DFT results

Compound  Space group  Functional  Result  measured
PrFe₄P₁₂  Im3̄, cubic  BEEF-vdW  isotropic shear modulus 117 GPa; isotropic Young's modulus 279 GPa; polycrystalline Poisson's ratio ν 0.190; elastic constant C11 313 GPa; elastic constant C12 68.2 GPa; elastic constant C13 68.2 GPa  -
zircon-type ytterbium vanadate  -  BEEF-vdW  lattice constant a 7.200 Å; c 6.340 Å  a = 7.043, c = 6.247 Å (powder)
arcanite (dipotassium sulfate)  -  B3LYP  elastic constant C33 46.9 GPa; elastic constant C44 5.3 GPa; elastic constant C66 17.0 GPa  -
L12 LaPd₃  Pm3̄m, cubic  rVV10  lattice constant a 4.272 Å  a = 4.228 Å (diffraction)